## ordered Mg0.5Zn0.5Se(10-10) (R-3m), 5.5 Å thick
PBEsol+D3(BJ) results
electron affinity: 4.18 eV

## Sn2W (P6222)
PET-OMAD-S (machine-learned potential) results
V/N: 19.1 Å3/atom

## NaSbTe2(11-20) (P3m1), 10.4 Å thick
PBEsol results
remark: doubtful: the cells may differ in a second way, such as a distortion that only some of them made, so their differences needn't come from the stated change
electron affinity: 4.33 eV

## ordered Hf0.75Zr0.25O2 (Pmm2), In_Hf (site 1 of 2), 1 out of 6
HSE06 results
theoretical max. energy gap near EF: 5.052 eV
theoretical HOMO-LUMO gap: 0.234 eV
M_tot per cell: 1 Bohr magnetons
max. atomic spin moment ms: 0.221 Bohr magnetons

## laitakarite (Bi4Se3), Pb_Bi (next to 6 Se), dopant: Pb, 6.25%
rev-vdW-DF2 results
lattice constant a: 4.276 Å
c lattice constant: 40.70 Å
mean dopant–neighbour distance over the 6 closest atoms: 3.073 Å
relative change in volume per atom: 0.016 %

## HfSeTe (P3m1), sheet, 2 layers
PBE+D3(BJ) results
energy of cleavage: 0.48 J/m2

## ZnMg2O3(001) (Immm), 4.5 Å thick
PBE results
ionization potential: 3.90 eV

## MoWC(11-20) (P3m1), 4.5 Å thick
PBEsol results
nearest-neighbor distance averaged over all atoms: 2.049 Å
slab thickness d between the centres of the outermost atoms: 3.207 Å
minimum interatomic distance: 2.013 Å

## MoW2Si6, (100)-oriented slab, ~12 Å thick ({112} of the parent tetragonal lattice)
PBE results
work function: 4.75 eV

## PbS(10-10) (P63mc), 7.1 Å thick
PBE results
electron affinity: 4.13 eV
experimental value: PbS (Fm-3m): electron affinity 4.6 eV (300 K)

## ordered BeSi0.5Ge0.5As2 (I-4)
r2SCAN results
Hill-averaged shear modulus GH: 60.64 GPa
polycrystalline Young's modulus (Hill): 145.7 GPa
highest zone-center phonon frequency of the computed cell: 552.9 cm-1
energy relative to the composition-weighted average of BeGeAs2 and BeSiAs2 in their I-42d forms: 0.398 meV per atom
VRH Poisson's ratio: 0.201
polycrystalline longitudinal sound velocity: 6.020 km/s

## TiSiC2 (P3m1), (11-20) surface, 4.9 Å film
HSEsol results
theoretical VBM–CBM gap: 1.20 eV

## K2AgBiSb2 (P-4m2), Pb substituting for Bi, 1 in 4
PBEsol results
energy of substitution: -0.03 eV

## ordered In0.75Ga0.25P0.25As0.5Sb0.25 (Pm)
MACE-MPA-0 (machine-learned potential) results
bulk elastic modulus: 53 GPa

## BaSnF4 (P4/nmm), sheet, 2 layers
PBEsol+D3 results
ionization potential: 5.48 eV

## CuPt-ordered GaP0.5As0.5(11-20), 5.9 Å thick
PBEsol+D3(BJ) results
ionization potential: 5.22 eV

## ordered Ta0.5Nb0.5N (P3m1), Mo_Ta (site 3 of 3), dopant: Mo, 16.7%
PBE results
mean density of states in a window of roughly ±0.4 eV centred on EF: 0.251 states/eV per atom

## Pt4Ru(110) (I4/mmm), 7.8 Å thick
PBE results
nearest-neighbor distance averaged over all atoms: 2.661 Å
slab thickness d between the centres of the outermost atoms: 5.804 Å
minimum interatomic distance: 2.570 Å

## ordered Zr0.5Ti0.5Si (Pmn21)
PBEsol results
remark: doubtful: it includes the strain energy of another functional's geometry
formation enthalpy: -0.92 eV per atom

## AlZrHf2 (Pmm2), Sc_Hf (next to 4 Al, 6 Hf and 2 Zr), 1 out of 16
PET-MAD-S 1.6 (machine-learned potential) results
energy of substitution: 0.01 eV

## CdCl2 (R-3m), atomically thin sheet, 2-layer
r2SCAN+D3(BJ) results
electron affinity: 3.89 eV

## Ga2PdLi(110) (Fm-3m), 4.4 Å thick
MACE-MPA-0 (machine-learned potential) results
specific surface energy: 0.70 J/m2

## Sn2SSe (Amm2), sheet, 2 layers
HSE06@PBE results
theoretical VBM–CBM gap: 1.22 eV

## AuCu2Sc3Si3 (Amm2)
r2SCAN results
mean density of states in a window of roughly ±0.4 eV centred on EF: 0.213 states/eV per atom

## SnGeSiN4 (Pm), Al_Sn (site 1 of 2), 1 out of 4
HSE06 results
theoretical max. energy gap near EF: 2.444 eV
theoretical HOMO-LUMO gap: 0.000 eV

## NaLaO2 (I41/amd), (001) surface, 8.5 Å film
PBE results
remark: doubtful: the cell isn't fully relaxed
ionization potential: 3.38 eV

## Si4Ge3C (P-43m), Al substituting for Si, 12.5% Al
GFN1-xTB (tight binding) results
mean density of states in a window of roughly ±0.4 eV centred on EF: 0.299 states/eV per atom

## S (Cmmm), (001) surface, 7.7 Å film
r2SCAN results
work function: 4.86 eV
experimental value: S (Fddd): work function 5.4 eV

## wurtzite GaN(10-10), 11.0 Å thick
LDA results
ionization potential: 6.07 eV
experimental value: GaN (P63mc): ionisation energy 7.5 eV (p-type; sum of electron affinity and band gap)

## c-BAs(110), 20.4 Å thick
LDA results
theoretical minimum vertical band gap: 1.525 eV
experimental value: bulk BAs (zinc blende, F-43m): smallest direct gap 4.12 eV (300 K, spectroscopic ellipsometry)

## MgB2TiO6 (R-3), neutral V_B, 40-atom host supercell
LDA results
theoretical max. energy gap near EF: 2.478 eV
theoretical HOMO-LUMO gap: 0.000 eV

## NiAs-type CuSn(10-10), 7.1 Å thick
PET-OMAD-S (machine-learned potential) results
specific surface energy: 0.88 J/m2